Calculated properties

| Formula | Symmetry | Theory | Remark | Result | measured |
|---|---|---|---|---|---|
| CuHg(SeO3)2 | P21/c, No. 14 | DFT-r2SCAN | - | cohesive energy 3.38 eV per atom | - |
| BaSrTi2O6 (BST50) | Fm-3m, No. 225 | DFT-HSE06 | - | formation enthalpy -3.2 eV per atom | - |
| Th3N4 | R-3m | rVV10 | - | formation enthalpy -1.7 eV per atom | formation enthalpy -1298 kJ/mol (298 K) |
| (NH4)6Sb4(SO4)3F12 | P3, No. 143 | r2SCAN+rVV10, corrected for spin-orbit coupling | - | calculated electronic band gap 4.5 eV | - |
| spinel ZnCr2Se4 | - | r2SCAN+D4 | - | V/N 21 A^3/atom | - |
| TmPt2 | Fd-3m | DFT-r2SCAN | 4f moments left out | magnetization M 0.0 μB/atom | - |
| stolzite (lead tungstate) | - | revTPSS | - | V/N 15 A^3/atom | volume 14.99 Å³/atom (290 K, diffraction) |
| CsH2PO4 (cesium dihydrogen phosphate) | P21/m, No. 11 | vdW-DF2 | - | a 5.040 Å; unit-cell edge length b 6.395 Å; lattice parameter c 7.910 Å; beta 107.36 degrees | a = 7.912, b = 6.383, c = 4.88 Å (X-ray diffraction, on the paper's own axes) |
| BaSO4 (barium sulfate) | Pnma, No. 62 | r2SCAN0 | - | formation enthalpy -2.5 eV per atom | formation enthalpy -1465 kJ/mol (298.15 K) |
| MnWO4 (manganese tungstate) | P2/c, No. 13 | PBEsol, harmonic, on the crystal relaxed again in that | - | frequency of the highest optical mode at Γ with LO–TO splitting 784 cm⁻¹ | - |
| BiSbTeSe2 | R3m | revPBE+D3 | - | calculated minimum vertical gap between the valence and conduction bands 0.31 eV | BiSbTeSe2 (tetradymite solid solution, R-3m): band gap 0.3 eV (77 K, scanning tunneling spectroscopy) |
| MgO | Fm-3m | optB86b-vdW | - | a 4.228 Å | a = 4.2 Å (fcc) |
| tetragonal lanthanum oxychloride | P4/nmm, No. 129 | SCAN | - | a 4.102 Å; lattice parameter c 6.929 Å | a = 4.119, c = 6.883 Å |
| Pb2O3 (lead sesquioxide) | P21/c, No. 14 | DFT-r2SCAN | - | a 7.603 Å; unit-cell edge length b 5.678 Å; lattice parameter c 7.883 Å; beta 113.00 degrees | - |
| cubic Laves phase YIr2 | - | DFT-PBEsol | - | formation enthalpy -0.8 eV per atom | formation enthalpy -178 kJ/mol (give or take 0.029, by direct-synthesis calorimetry) |
| cubic Laves phase GdFe2 | - | B3LYP | - | spin moment at the Gd site 7.70 Bohr magnetons; spin moment at the Fe site 2.80 Bohr magnetons | - |